DFT results

[MACE-MPA-0 (machine-learned potential)] ZrIn₂Ga [No. 139], neutral zirconium-on-indium antisite, 36-atom cell, from the pure elements: formation energy = 0.35 eV
[HSE] NiAgCu2 [R3m], (11-20) surface, 6.6 Å film (remark: doubtful): work function φ = 4.10 eV
[r2SCAN+D3(BJ)] arsenic triselenide [No. 12]: mean atomic volume = 24.0 A^3/atom; vs lab value: volume = 23.13 Å³/atom (diffraction)
[HSE] GdCoSi₃ [No. 107], (100) face, 8.1 Å film (remark: doubtful: it includes the strain energy of another functional's geometry): E_surf = 1.32 J m-2
[SevenNet-0 (machine-learned potential)] Mg₂Ir₂Al [No. 71], (100) face, 3.9 Å film: E_surf = 1.41 J m-2
[r²SCAN] TaW₈Mo₃ [No. 12], neutral tantalum-on-molybdenum antisite (next to 2 Mo and 6 W), 36-atom cell, from the pure elements: formation energy = -0.45 eV
[GGA-PBEsol] AgCu₂TiS₄ [No. 121], substitutional selenium on the sulfur site, 1 in 16: energy of substitution = 0.34 eV
[HISS] Sc₂BiS [No. 166], (112̄0) face, 7.6 Å film: DOS within ~0.2 eV of E_F = 0.404 states/eV per atom
[LAK] δ-AuSn, substitutional bismuth on the gold site, 1 in 16 (remark: doubtful: it includes the strain energy of another functional's geometry): energy of substitution = 1.31 eV
[r²SCAN] Ni2AuGa [Pmma]: lattice parameter a = 5.930 Å, b = 2.811 Å, c lattice constant = 6.185 Å, density ρ = 12.37 g/cc, average nearest-neighbour interatomic distance = 2.505 Å, minimum atomic pair distance r_min = 2.445 Å
[BEEF-vdW] La₂Pd₃InSn₄ [No. 115], neutral tin vacancy defect (site 2 of 3), 30-atom cell: DOS within ~0.4 eV of E_F = 0.488 states/eV per atom
[PET-OMat-S (machine-learned potential)] Fe5Co3Pd2 [P4/mmm]: elastic stiffness constant C44 = 103.3 GPa, ν (Hill average) = 0.316, v_L (polycrystal) = 5.418 km s⁻¹, polycrystalline shear wave velocity = 2.811 km s⁻¹, θ_D^el = 404.3 K
[HISS] Hf₆Zr₂C₄N [No. 12]: mean atomic volume = 15.1 A^3/atom
[GGA-PBEsol] ZrNb₃CN₃ [No. 156], (112̄0) face, 7.6 Å film: E_surf = 3.03 J m-2
[GGA-PBEsol] Th5Pb4 [P63/mcm], Bi substituting for Pb (8-fold site), 1 in 16: energy of substitution = -0.60 eV
[rVV10] BaMg₆Zn₄ [No. 187], substitutional copper on the zinc site (8-fold site), 1 in 12: DOS within ~0.4 eV of E_F = 0.436 states/eV per atom
[HSEsol] ordered Mn₄OsSi₀.₅Ge₀.₅ [No. 12]: total magnetic moment per atom = 2.48 Bohr magnetons per atom
[GGA-PBEsol] Al₅NP₄ [No. 44]: mean atomic volume = 18.0 A^3/atom
[GGA-PBEsol] Co2Pt2Ni5 [C2/m]: ΔE_f = -0.04 eV per atom
[r²SCAN] BeCu₂GeSe₄ [No. 38]: DOS within ~0.4 eV of E_F = 0.247 states/eV per atom
[GGA-PBEsol] ordered W₀.₇₅Mo₀.₂₅ [No. 225], substitutional tantalum on the tungsten site (next to 8 W), 1 in 24 (remark: doubtful): energy of substitution = -0.39 eV
[GGA-PBEsol] L12 Fe₃Ni: total magnetic moment per atom = 1.59 Bohr magnetons per atom
[r²SCAN] MnFeAl [No. 129] (remark: doubtful: it relaxed to a cell whose proportions differ from the given one's by over 8%): DOS within ~0.4 eV of E_F = 0.677 states/eV per atom, spin polarization near the Fermi level = 5.65 %, largest single-site spin moment (m_max) = 2.597 μB
[r²SCAN] ordered Ta₀.₂₅Nb₀.₇₅O₂ [No. 71], (001) face, 7.0 Å film (remark: doubtful: the cell may not be fully relaxed): work function φ = 4.24 eV
[r2SCAN+rVV10+SOC] Mg₂Pb₂SnS₅ [No. 160]: conduction-band effective mass = 0.35 m0
[GGA-PBEsol] Ga₃AlNAs₃ [No. 25], neutral interstitial oxygen atom, 32-atom cell, from the pure elements: formation energy = -2.22 eV
[HSEsol] Ca₂Cu₂Ga [No. 15], (010) face, 8.3 Å film: theoretical VBM–CBM gap = 0.00 eV
[PET-OMAD-S+D3(BJ) (machine-learned potential)] Ba2Ga2Al2Se5S3 [P1]: G_Hill = 17.93 GPa, VRH Young's modulus = 45.83 GPa, maximum zone-centre phonon frequency ω_max of the modelled cell = 443.1 cm^-1, energy relative to the composition-weighted average of BaGaAlS₄ and BaGaAlSe₄ in their P4/nbm forms = 4.869 meV/atom, ν (Hill average) = 0.278, v_L (polycrystal) = 3.619 km s⁻¹
[GGA-PBEsol] ordered FrZn₀.₅Cd₀.₅Sb₀.₅As₀.₅ [No. 8]: energy relative to the composition-weighted average of Fr₂ZnCdAs₂ and Fr₂ZnCdSb₂ in their P6̄m2 forms = 5.999 meV/atom
[r2SCAN+SOC] Cu₂In [No. 227] (remark: doubtful): DOS within ~0.4 eV of E_F = 0.268 states/eV per atom
[GGA-PBEsol] ordered Hf₀.₅Ti₀.₅Mn₂ [No. 216], substitutional vanadium on the titanium site, 1 in 4: DOS within ~0.4 eV of E_F = 1.288 states/eV per atom, spin polarization near the Fermi level = 16.78 %, total spin magnetic moment of the cell = 9.319 μB, largest single-site spin moment (m_max) = 0.694 μB
[HSE] HfMoSn₂Se₈ [No. 12]: total magnetic moment per atom = 0.16 Bohr magnetons per atom